DFT results

1. Sr2AgGeSi2 (No. 69): DFT-PBEsol density of states within about 0.4 eV of the Fermi level 0.249 states/eV per atom
2. La3Ag2Al7 (No. 166), neutral Al on the Ag site (Al_Ag), 48-atom simulation cell: HSEsol density of states within about 0.4 eV of the Fermi level 0.306 states/eV per atom
3. LaTi2Rh2 (I4/mmm): DFT-HSE06 density of states within about 0.4 eV of the Fermi level 0.733 states/eV per atom
4. TiMo3Se7Te (No. 1), Bi at the Se position (Bi_Se) (site 3 of 7), 1 in every 14 substituted: r2SCAN+D3(BJ) density of states within about 0.4 eV of the Fermi level 0.501 states/eV per atom
5. Ba3Ga2 (P4/mbm): GAM density of states within about 0.4 eV of the Fermi level 1.340 states/eV per atom
6. MoSi2-type Au2Al, Sn at the Al position (Sn_Al), 1 in every 16 substituted: HSE03 density of states within about 0.4 eV of the Fermi level 0.203 states/eV per atom
7. Sc2HfZn6 (P6/mmm), neutral Zn vacancy, 27-atom cell: DFT-PBEsol density of states within about 0.4 eV of the Fermi level 0.727 states/eV per atom
8. Sc5S7 (No. 12), O at the S position (O_S) (site 4 of 4), 1 in every 21 substituted: DFT-r2SCAN density of states within about 0.4 eV of the Fermi level 0.237 states/eV per atom
9. MgNi4As2 (No. 136): r2SCAN+rVV10 density of states within about 0.4 eV of the Fermi level 0.584 states/eV per atom
10. Ta8Cr (No. 139), neutral Ta vacancy (V_Ta) (14-fold site), 27-atom simulation cell: HISS density of states within about 0.4 eV of the Fermi level 0.909 states/eV per atom
11. La2Pd4As3P (No. 115): DFT-PBEsol density of states within about 0.4 eV of the Fermi level 0.365 states/eV per atom
12. Zr2Ga (No. 140): TM density of states within about 0.4 eV of the Fermi level 1.076 states/eV per atom
13. LaPdGa5 (No. 123), Ce at the La position (Ce_La), 1 in every 4 substituted: DFT-HSE06 density of states within about 0.4 eV of the Fermi level 0.389 states/eV per atom
14. Co2Pt (No. 141): DFT-PBEsol density of states within about 0.4 eV of the Fermi level 1.149 states/eV per atom, spin polarisation near the Fermi level -52.91 %, largest spin moment on one atom 1.797 μB
15. Mg2NbRh4In (No. 123), Al at the In position (Al_In), 1 in every 4 substituted: DFT-r2SCAN density of states within about 0.4 eV of the Fermi level 0.302 states/eV per atom
16. CrAu8 (I4/mmm): DFT-PBEsol density of states within about 0.4 eV of the Fermi level 0.395 states/eV per atom, spin polarisation near the Fermi level 11.03 %, largest spin moment on one atom 3.703 μB
17. IrCuB (No. 43): DFT-HSE06 density of states within about 0.4 eV of the Fermi level 0.152 states/eV per atom
18. Y2Ir3Ga (No. 194): DFT (LDA) density of states within about 0.4 eV of the Fermi level 0.625 states/eV per atom
19. Ba6ScPbO2 (Fm-3m): WC (remark: doubtful: the average over energy may be far from the value at the Fermi level itself, and can even change the other way) density of states within about 0.4 eV of the Fermi level 1.125 states/eV per atom
20. Hf6HgBiPb (No. 174): HISS density of states within about 0.4 eV of the Fermi level 0.440 states/eV per atom
21. A15 Cr3Ge, Ga at the Ge position (Ga_Ge), Ga doping level: 12.5%: DFT-r2SCAN density of states within about 0.4 eV of the Fermi level 0.708 states/eV per atom
22. CsCl-type iron monoaluminide: HSEsol density of states within about 0.4 eV of the Fermi level 0.754 states/eV per atom, spin polarisation near the Fermi level -83.36 %, largest spin moment on one atom 0.991 μB; vs experimental value: ordered moment 0 μB (for Fe)
23. Ru5Ir (No. 189): HISS density of states within about 0.4 eV of the Fermi level 0.629 states/eV per atom
24. HfAuAg (No. 107), neutral Ag vacancy (V_Ag), 27-atom simulation cell: BEEF-vdW density of states within about 0.4 eV of the Fermi level 0.550 states/eV per atom
25. NiCu2Zn3 (No. 164), Ag at the Cu position (Ag_Cu) (site 3 of 3), 1 in every 12 substituted: DFT-HSE06 density of states within about 0.4 eV of the Fermi level 0.265 states/eV per atom
26. Sc4Sb3Se (No. 65), neutral Sb on the Sc site (Sb_Sc) (next to 4 Sb and 2 Se), 32-atom simulation cell: DFT-HSE06 density of states within about 0.4 eV of the Fermi level 0.262 states/eV per atom
27. Ti2Nb3Ge3 (No. 193), Zr at the Ti position (Zr_Ti), 1 in every 8 substituted: DFT-HSE06 density of states within about 0.4 eV of the Fermi level 0.667 states/eV per atom
28. CePt4In (No. 216): DFT-r2SCAN density of states within about 0.4 eV of the Fermi level 1.274 states/eV per atom
29. Ba3Ag8Ga3 (No. 2): DFT-HSE06 density of states within about 0.4 eV of the Fermi level 0.429 states/eV per atom
30. AsP3 (No. 160), neutral As vacancy (V_As), 64-atom simulation cell: rVV10 density of states within about 0.4 eV of the Fermi level 0.203 states/eV per atom
31. PdPt3Ni6 (No. 6): HISS density of states within about 0.4 eV of the Fermi level 0.259 states/eV per atom, spin polarisation near the Fermi level -23.34 %, largest spin moment on one atom 1.345 μB
32. Sc6ZnSb2 (No. 189), Hf at the Sc position (Hf_Sc) (12-fold site), Hf doping level: 16.7%: SG4 density of states within about 0.4 eV of the Fermi level 1.228 states/eV per atom